DFT results

When Ca7Bi2S10 (No. 1) is calculated with DFT (r2SCAN), the magnetic moment per atom is 0.00 μB per atom.

We ran DFT (r2SCAN) on Ba2AcZr3AsO8 (No. 51) and found that its mass per unit volume is 6.52 g/cc, its energy above the lowest-energy combination of other phases is 57 meV per atom and its energy of cohesion is 6.66 eV/atom.

We ran r²SCAN+rVV10 on Cs2Sc6S9 (No. 162) and found that its cell volume per atom is 23.9 A^3/atom.

When GaAl2Sb3 (No. 9) is calculated with r²SCAN+rVV10, the E_f is -0.22 eV/atom.

We ran hybrid DFT (HSE06) on LiCdSiO3(OH) (No. 4) and found that its calculated energy gap is 4.53 eV.

When CuAl2-type dimanganese boride is calculated with DFT (r2SCAN), the shear elastic modulus is 175 GPa and the Young modulus is 414 GPa.

When AuIn (P63/mmc) is calculated with DFT (r2SCAN), the shear elastic modulus is 11 GPa and the Young modulus is 32 GPa.

When K2SnCl4·H2O (Pnma) is measured, the volume is 22.12 Å³/atom (100 K, diffraction). We ran r²SCAN+rVV10 on K2SnCl4·H2O (Pnma) and found that its cell volume per atom is 21.5 A^3/atom.

We ran DFT (r2SCAN) on YNiIn2 (No. 63) and found that its bulk modulus is 88 GPa.

When BaAg2GeS4 (No. 121) is calculated with r²SCAN+rVV10, the calculated minimum direct band gap is 1.39 eV.

We ran r²SCAN+U on Mg2Mn3O8 (R-3m) and found that its cell volume per atom is 10.6 A^3/atom.

We ran DFT (r2SCAN) on Ta2OsIr4Pd(111) surface (No. 123) and found that its work function is 4.68 eV.

When the Te_{I} defect in KSr4P2I3 (No. 164) is calculated with the study of a defect (r²SCAN, against HSE06's band edges, with one trapped carrier's self-interaction removed), the peak position of the acceptor luminescence band is 1.65 eV and the defect formation energy at mid-gap under the most favorable growth conditions is 0.14 eV.

When ScCu14Al (No. 38) is calculated with DFT (r2SCAN), the magnetic moment per atom is 0.00 μB per atom.

Experiment gives LiInSe2 (Pna21) a band gap of 2.83 eV (298 K). When β-NaFeO2-type LISe is calculated with DD-r²SCANH with spin-orbit coupling, the calculated energy gap is 3.09 eV.

We ran HSE06, as a correction to r²SCAN+rVV10 on indium oxyhydroxide(010) surface (No. 31) (remark: about 1.2 eV more on a face of like energy) and found that its ionisation energy (IE) of the most stable crystal face calculated with HSE06 is 6.26 eV and its electron affinity χ calculated with HSE06 is 2.55 eV.